crystal & symmetry & system & functional & result & measured \\
\hline
tetragonal SiS2 & I-42d & - & DFT-r2SCAN & lattice parameter a 5.554 Å; unit cell dimension c 8.696 Å; density 2.283 g/cm^3; mean distance to the closest neighbouring atom 2.138 Å; minimum first-shell coordination distance d_min of S 2.138 Å; longest S bond length in the first coordination shell 2.138 Å & a = 5.42, c = 8.718 Å (diffraction); SiS2 (orthorhombic, Ibam): density = 2.02 g/cm³ \\
Sc2Co3Ga & R-3m & -0.5% uniaxial strain along [1-100] & DFT-PBEsol & theoretical band-gap energy 0.0 eV & - \\